Computed values

When TiGe₂N₄ (P2₁/m, #11) is calculated with r²SCAN, the calculated band gap is 2.38 eV.

When Al₃SbBr₆ (P6₃, #173) is calculated with r2SCAN+rVV10, the volume is 33.1 Å³ per atom.

As measured, GeSe (orthorhombic distorted rocksalt, Pnma) has a band gap of 1.1 eV. When rhombohedral GeSe (R3m) is calculated with vdW-DF-cx, the calculated band gap is 0.33 eV.

When Ba₂H₇B (P3m1, #156) is calculated with r2SCAN+rVV10, the magnetic moment is 0.00 μB per atom.

When Na₂SiB₃ (R-3m, #166) is calculated with r2SCAN+rVV10, for its lowest face, the surface energy is 0.38 J/m² and the ionisation energy of the face is 2.74 eV.

In experiments on Ta2Si (I4/mcm), the density is 13.554 g/cm³ (X-ray). We ran r²SCAN on ditantalum silicide (I4/mcm, #140) and found that its density is 13.48 g/cm³, its cohesive energy is 7.47 eV/atom and its states at Fermi level is 0.475 per eV per atom.

When SrLiAs (P-6m2, #187) is calculated with r²SCAN, the formation energy is -1.17 eV per atom.

In experiments on Zr3N4 (Pnma), the Young's modulus is 171.5 GPa (film, mean of five paired hardness and modulus readings). When orthorhombic trizirconium tetranitride is calculated with r²SCAN, the shear modulus is 96.6 GPa and the Young's modulus is 250 GPa.

When the (112) surface of (CO2)2(SO3) (C2) is calculated with r2SCAN+rVV10, the surface energy is 0.12 J/m².

When URbO₃ (Pm-3m, #221) is calculated with r²SCAN, the magnetic moment is 0.00 μB per atom.

When NbAsO₄ (P2₁/c, #14) is calculated with HSE06, the calculated band gap is 4.13 eV.

We ran r²SCAN on Rh₄CaSr (P-3m1, #164) and found that its calculated band gap is 0.00 eV.

When Ta₄Mg₃O₁₂F₂ (C2/c, #15) is calculated with HSE06, the calculated least direct gap is 5.90 eV and the calculated band gap with spin-orbit coupling is 5.77 eV.

We ran r2SCAN+rVV10 on AlGaN₂ (I-42d, #122) and found that its magnetic moment is 0.00 μB per atom.

We ran r2SCAN+U on pyroxene NiCaGe₂O₆ and found that its bulk modulus is 114 GPa.

We ran HSE06 on Ti₉Hf₂SbO₂₄ (P1, #1) and found that its volume is 10.7 Å³ per atom.

We ran r2SCAN+rVV10 on the (111) surface of Pt9As8 (Fm-3m) and found that its surface energy is 1.05 J/m².

We ran r²SCAN on the (100) surface of BSb (F-43m) (remark: may be polar) and found that its surface energy is 1.18 J/m².

We ran r²SCAN on the (1 0 -1) RhPdO₄ surface (P2/m, #10) and found that its work function is 7.11 eV.

We ran PBEsol on orthorhombic lanthanum scandium oxide (Pnma, #62) and found that its bulk modulus is 167 GPa.

We ran r²SCAN on Pd₁₆Li₂₁H₂₁ (Pmmm, #47) and found that its magnetic moment is 0.00 μB per atom.

We ran derived from HSE06, and from the study of doping limits (r2SCAN+rVV10, against HSE06's band edges) on GaBePTe (R3m, #160) and found that its span between the two doping limits is 1.22 eV.

We ran r2SCAN+rVV10 on Nb₆I₁₃F (Aea2, #41) and found that its shear modulus is 10 GPa and its Young's modulus is 25 GPa.

When ReTa₄ (I4/m, #87) is calculated with r²SCAN, the magnetic moment is 0.00 μB per atom.

When chalcopyrite cadmium silicon diarsenide (I-42d, #122) is calculated with an optimally tuned hybrid (PBE-based, with a spin-orbit correction), the calculated excess of the least direct gap over the band gap, by the optimally tuned hybrid is 0.00 eV.

We ran the RPA on parting layers (on PBEsol's orbitals, with r2SCAN+rVV10's spacing and relaxation) on LiSbSeS (Pnma, #62) and found that its exfoliation energy by the RPA is 44.6 meV/Å².

When the (1 0 2) t-hafnium dioxide surface is calculated with r²SCAN, the ionization energy is 7.21 eV.

When the (001) surface of FeIr2Zn2 (I4/mmm) is calculated with r²SCAN, the work function is 3.57 eV.

We ran r²SCAN on Lu₃Gd₅O₁₂ (R-3, #148) (remark: the magnetic order is undecided) and found that its magnetic moment is 0.35 μB per atom.

We ran r²SCAN on Ti₂HoNaO₆ (Pm, #6) (non-spin-polarized) and found that its density is 5.77 g/cm³.

We ran r2SCAN+rVV10, with faces that a learned potential relaxed and DFT didn't on VTlSiO₅ (P3₁21, #152) and found that its formation energy of a 5 nm particle, from slabs that a learned potential relaxed and DFT didn't is -2.350 eV per atom.

We ran HSE06+D3 on MgBiAsBr₂ (R3m, #160) and found that its formation energy is -0.92 eV per atom.